Calculations on Rb2NaSbO4 (space group I-4) with PBEsol (remark: without LO-TO splitting) yield a top zone-centre optical mode of 712 cm⁻¹.
Calculations on ordered GaAs₀.₈Sb₀.₂ (space group R3̄m) with LDA (remark: doubtful) yield an electronic DOS in a window of about ±0.2 eV centered on the Fermi energy of 0.515 states/eV per atom.
With rev-vdW-DF2, we obtain for V₅W₂ intermetallic (space group R3̄m) an electronic DOS in a window of about ±0.2 eV centered on the Fermi energy of 1.283 states/eV per atom.
With LDA, we obtain for Ag₂CuSn intermetallic (space group P3m1) (remark: doubtful) a ⟨vF⟩ of 9.277 10⁵ m/s.
Calculations on Ba₃ScTi₂O₉ (barium scandium titanium oxide) (space group P3̄m1) with PBEsol yield a V/N of 13.1 A^3/atom.
Calculations on In2GaSb3 (space group C2/m) (C2/m order) with rev-vdW-DF2 (remark: doubtful: it includes the strain energy of another functional's geometry) yield an E_f of 0.05 eV/atom.
With mBEEF, we obtain for C6H28N6S6Pb2 (space group P-1) (remark: doubtful) a directionally averaged hole effective mass (harmonic mean) of 2.461 mₑ.
Calculations on NbAs₂ (niobium arsenide) (space group C2/m) (-3% biaxial strain in the (100) plane) with HSE06 yield a calculated VBM–CBM gap of 0.00 eV. Experimentally, unstrained NbAs2 (C2/m) has a band gap of 0 eV (a metal, no gap).
With r²SCANh, we obtain for ordered Mg₀.₄Hg₀.₄Zn₀.₂Te (space group R3m) (R3m order with 25% unlike pairs) a calculated VBM–CBM gap of 1.19 eV.
Calculations on C4Cl3CoO4Sn (space group R3) with LDA+U yield an electron effective mass m* of 3.89 mₑ.
Calculations on AgCuS (silver copper sulfide) (space group Cmcm) with r2SCAN yield a directionally averaged hole effective mass (harmonic mean) of 0.454 mₑ.
Calculations on Mo₆SnPb intermetallic (space group P4/mmm) with r2SCAN yield a calculated density of 11.04 g/cc, a mean distance to the closest neighbouring atom of 2.796 Å, an a-axis length of 4.468 Å, a c-axis length of 6.796 Å and a mean Pb-site bond distance (CN = 8) of 2.829 Å.
With HSE06+D3(BJ), we obtain for TeSe₃O₈ (space group Pm) (+2% uniaxial strain along [010]) a calculated smallest valence-to-conduction band gap at the same k-point of 4.833 eV and a median optical transition energy E_med of 8.097 eV.
With RS-DDH, we obtain for NaBrF₆ (space group R3̄m) a calculated smallest valence-to-conduction band gap at the same k-point of 7.016 eV.
With HSE06, we obtain for SrTa2O6 (space group P-31m) (-1.2% biaxial strain in the (10-10) plane) a c-axis length of 5.280 Å, a calculated density of 7.045 g/cc, a mean distance to the closest neighbouring atom of 2.040 Å, a minimum first-shell distance around O of 1.977 Å, a maximum first-shell O–neighbour separation r_max of 1.985 Å and a strain along the (101̄0) plane normal of 0.872 %.
Calculations on In₄NP₂As (space group Pm) (-3% biaxial strain in the (100) plane, other dimensions held) with SG4 yield a calculated VBM–CBM gap of 0.00 eV.